TlAlPAs [Cc]
functional: DFT-HSE06
calculated minimum vertical band gap: 1.141 eV
hole conductivity effective mass (directional harmonic mean): 0.166 m_e

elpasolite (dipotassium sodium hexafluoroaluminate)
functional: HSE06@PBE
calculated minimum vertical band gap: 9.519 eV

AgLi<sub>3</sub>Si<sub>2</sub>O<sub>6</sub> [P2<sub>1</sub>, No. 4]
functional: DFT-HSE06
calculated minimum vertical band gap: 4.014 eV

In3SiCN3 [Pm]
functional: RS-DDH
calculated minimum vertical band gap: 1.671 eV

monoclinic zinc tungstate, ε_[001] = +2.4%, uniaxial
functional: DFT-HSE06
calculated minimum vertical band gap: 4.411 eV

Mg<sub>3</sub>HgSe<sub>3</sub>Te [P3m1, No. 156], +2.4% (11-20) biaxial strain
functional: r²SCAN+D3(BJ)-ATM
calculated minimum vertical band gap: 0.742 eV

potassium hydrosulfide (KHS) [I4/m, No. 87]
functional: SCAN0
calculated minimum vertical band gap: 5.528 eV

AuBa<sub>2</sub>P [R3m, No. 160]
functional: TASK
calculated minimum vertical band gap: 1.717 eV

zirconium disulfide (ZrS<sub>2</sub>) [R-3m, No. 166], +3% (0001) biaxial strain
functional: GW (G₀W₀@r²SCAN)
calculated minimum vertical band gap: 2.446 eV

calcium magnesium oxide (CaMgO<sub>2</sub>) [P4/nmm, No. 129]
functional: vdW-DF3-opt1
calculated minimum vertical band gap: 3.085 eV

GaIn<sub>2</sub>YN<sub>4</sub> [Pm, No. 6]
functional: DFT-r2SCAN
calculated minimum vertical band gap: 1.068 eV

2H-copper aluminum oxide, -2% (11-20) biaxial strain
functional: DFT-HSE06
calculated minimum vertical band gap: 3.916 eV

B<sub>3</sub>N<sub>2</sub>P [Imm2, No. 44], +1.2% (100) biaxial strain
functional: DFT-HSE06
calculated minimum vertical band gap: 1.375 eV

GaCuMg<sub>2</sub>Se<sub>4</sub> [I-42m, No. 121]
functional: DFT-HSE06
calculated minimum vertical band gap: 2.223 eV

Al<sub>2</sub>Au<sub>2</sub>S<sub>3</sub>Se [C2, No. 5]
functional: DFT-HSE06
calculated minimum vertical band gap: 3.182 eV

InBr [Fm-3m]
functional: AM05
calculated minimum vertical band gap: 1.257 eV
measured: InBr (Cmcm): smallest direct gap 2.33 eV (2 K, polarised reflection)

AlGaAsSb [P3m1, No. 156], -3.6% (0001) biaxial strain
functional: mBEEF
calculated minimum vertical band gap: 0.807 eV

VCu<sub>3</sub>S<sub>3</sub>Se [R3m, No. 160]
functional: DSH
calculated minimum vertical band gap: 2.751 eV

Hg<sub>2</sub>PbMgS<sub>4</sub> [I-42m, No. 121]
functional: DFT-PBEsol
calculated minimum vertical band gap: 1.556 eV

K2BaSrI6 [R3], -1% biaxial strain in the (0001) plane
functional: r²SCAN0
calculated minimum vertical band gap: 6.156 eV

Mg<sub>2</sub>K<sub>2</sub>AsSb [P4mm, No. 99]
functional: DFT-HSE06
calculated minimum vertical band gap: 1.791 eV

Ba<sub>2</sub>Cs<sub>2</sub>AsSb [P4mm, No. 99], at 0.5 GPa
functional: HSE12
calculated minimum vertical band gap: 1.786 eV

Sr2Na2AsPO8 [Amm2]
functional: DD-RSH-CAM+SOC
calculated minimum vertical band gap: 8.197 eV

WSnK<sub>2</sub>O<sub>6</sub> [Fm-3m, No. 225]
functional: DFT-HSE06
calculated minimum vertical band gap: 4.522 eV